* triclinic Ba₄N₄V (space group P1̄, no. 2): DFT-r2SCAN heat of formation -1.04 eV/atom
* tetragonal Cu₂MgS₄Si (space group I4̄2m, no. 121): r2SCAN+rVV10 volume per atom 18.4 Å^3/atom [experiment: Cu2MgS4Si (Pmn21): volume 18.83 Å³/atom (293 K, diffraction)]
* (0001) trigonal B₈Cd₄PbZr₅ surface (space group P3m1, no. 156): DFT-r2SCAN surface energy 0.16 J/m²
* Na5In2Ga3O10 (space group C2/m), (11-1) surface: DFT-r2SCAN surface energy 0.93 J/m²
* monoclinic In₂LuSe₆Tl₃ (space group C2/m, no. 12): DFT-r2SCAN volume per atom 27.7 Å^3/atom
* (102̄) monoclinic O₅Ta₂ surface (space group C2/c, no. 15): DFT-r2SCAN surface energy 0.85 J/m²
* (010) orthorhombic O₇Pb₂Ta₂ surface (space group Cmc2₁, no. 36): r2SCAN+rVV10 surface energy 0.67 J/m²
* orthorhombic LiMnO₄ (space group Cmcm, no. 63): DFT-r2SCAN net magnetization 0.00 Bohr magnetons per atom
* tetradymite-type Sb₂SeTe₂: DFT-r2SCAN calculated direct band gap 0.37 eV [experiment: band gap 0.34 eV (296 K, optical transmission)]
* Os3Ge4As3 (space group Im-3m): DFT-r2SCAN incompressibility 177 GPa
* (010) monoclinic CuI₄Lu surface (space group Pc, no. 7): DFT-r2SCAN surface energy 0.04 J/m²
* tetragonal Al₃C₄LaSi (space group I4/m, no. 87): DFT-HSE06 calculated direct band gap 0.93 eV, calculated band gap with SOC 0.87 eV
* B2 RhAl (space group Pm-3m): DFT-r2SCAN RMS Fermi velocity v_F,rms 7.73 10⁵ m/s, plasma energy along the a direction 5.06 eV, plasma frequency along the b axis 5.06 eV, plasma frequency ω_p along c 5.06 eV
* rhombohedral CdInN₃Ni₉Sn (space group R3m, no. 160): DFT-r2SCAN G-modulus 43 GPa, Young's modulus of elasticity 117 GPa
* tetragonal Hf₁₁MoN₁₆ (space group P4̄, no. 81), start: HSE06: GW (G0W0@HSE06) calculated band-gap energy 0.70 eV
* D03 AlCu₃: DFT-r2SCAN incompressibility 152 GPa
* Ba4Sr3IClF12 (space group P-6), (11-20) surface: DFT-r2SCAN surface energy 0.42 J/m²
* ZrNbBi (space group I4/mmm): r2SCAN+rVV10 G-modulus 30 GPa, Young's modulus of elasticity 84 GPa
* trigonal Al₄Co₅P₂ (space group P3̄m1, no. 164): DFT-r2SCAN (remark: the magnetic order is undecided) net magnetization 0.00 Bohr magnetons per atom
* RbGdO2 (space group R-3m): r2SCAN+rVV10 heat of formation -2.93 eV/atom
* tetragonal Al₂I₃P (space group I4̄2d, no. 122): DFT-r2SCAN heat of formation -0.70 eV/atom
* Ba3O(O2)2 (space group I4mm): DFT-r2SCAN G-modulus 34 GPa, Young's modulus of elasticity 87 GPa
* (101) orthorhombic GaGePt₂ surface (space group Pmn2₁, no. 31), slab: large: the study of adsorption in BEEF-vdW (on RPBE's structures) BEEF-vdW ensemble spread of the O* binding energy 0.39 eV, BEEF-vdW uncertainty in the adsorption energy of CO 0.14 eV, BEEF-vdW ensemble uncertainty in the adsorption energy difference between O and CO 0.48 eV
* Cs2Nb3Se6 (space group P63/mcm): DFT-r2SCAN theoretical density 5.69 g/cm^3, formation energy ΔE_cp relative to the most competing phases 54 meV/atom, cohesive energy 4.44 eV/atom, electronic DOS g(E_F) 0.35 per eV per atom
* In6WO12 (space group R-3): DFT-r2SCAN incompressibility 174 GPa
* orthorhombic STeW (space group Cmc2₁, no. 36): DD-r2SCANH with spin-orbit coupling calculated band-gap energy 1.04 eV
* zircon-type O₄VY: DFT-HSE06 calculated direct band gap 4.59 eV, theoretical density 4.26 g/cm^3, formation energy ΔE_cp relative to the most competing phases -201 meV/atom [experiment: band gap 3.8 eV (zircon, single crystal, optical absorption and reflectance), density 4.22 g/cm³ (298 K)]
* monoclinic Al₂MgS₂Te₂ (space group C2, no. 5): r2SCAN+rVV10 heat of formation -1.00 eV/atom
* monoclinic CuN₅Si₃Zn (space group P2₁, no. 4): DFT-r2SCAN G-modulus 124 GPa, Young's modulus of elasticity 312 GPa
* tetragonal Ru₃Si₂Zn₂ (space group I4/mmm, no. 139): DFT-r2SCAN theoretical density 9.04 g/cm^3, formation energy ΔE_cp relative to the most competing phases 20 meV/atom, cohesive energy 4.90 eV/atom, electronic DOS g(E_F) 0.54 per eV per atom
* rhombohedral Ba₄H₁₇Y₃ (space group R3̄, no. 148): DFT-r2SCAN volume per atom 14.1 Å^3/atom
* rhombohedral CaGe₃Y₃ (space group R3c, no. 161): DFT-r2SCAN calculated band-gap energy 0.00 eV